First-principles data

Within GFN1-xTB (tight binding), monoclinic As3Ga2In (#8) is found to have a bulk modulus B0 of 61 GPa.

Within PET-OMat-S (machine-learned potential), Ge5STe4 (Cm) is found to have a bulk modulus B0 of 29 GPa.

trigonal CSi9Sn2 (#143) was studied in GFN1-xTB (tight binding), where its bulk modulus B0 equals 99 GPa.

Within DFT-PBE, tetragonal Al2GaInSb4 (#121) is found to have a bulk modulus B0 of 46 GPa.

orthorhombic Al4AsB4P6Sb (#44) was studied in PET-OMAD-S+D3(BJ) (machine-learned potential), where its bulk modulus B0 equals 106 GPa.

Within PET-OMAD-S (machine-learned potential), rhombohedral Ge3N8Si2Sn (#166) is found to have a bulk modulus B0 of 240 GPa.

cubic perovskite potassium bismuthate was studied in MACE-MPA-0 (machine-learned potential), where its bulk modulus B0 equals 77 GPa.

Within PET-OMAD-S+D3(BJ) (machine-learned potential), monoclinic Al3B2GaN6 (#8) is found to have a bulk modulus B0 of 239 GPa.

orthorhombic LiGaS2 (lithium gallium sulfide) (#31) was studied in MACE-MPA-0+D3(BJ) (machine-learned potential), where its bulk modulus B0 equals 52 GPa.

trigonal C6Si5Sn (#156) was studied in GFN1-xTB (tight binding), where its bulk modulus B0 equals 200 GPa.

Within DFT-PBEsol, trigonal As3Br2Ca6Cl (#157) is found to have a bulk modulus B0 of 35 GPa.

monoclinic CoFe5Mn2 (#12) was studied in PET-OMat-S (machine-learned potential), where its bulk modulus B0 equals 147 GPa.

orthorhombic IrO4W (#65) was studied in PET-OMat-S (machine-learned potential) (remark: doubtful: it relaxed to a cell whose proportions differ from the given one's by over 8%), where its bulk modulus B0 equals 244 GPa.

monoclinic Ca2Cl2P2Sn (#6) was studied in DFT-PBEsol, where its bulk modulus B0 equals 32 GPa.

rhombohedral CoIrNi2Si8 (#166) was studied in MACE-MPA-0 (machine-learned potential), where its bulk modulus B0 equals 176 GPa.

Measurements on GaP (F-43m) find a bulk modulus of 88.7 GPa. Within GFN1-xTB (tight binding), cubic gallium(III) phosphide is found to have a bulk modulus B0 of 69 GPa.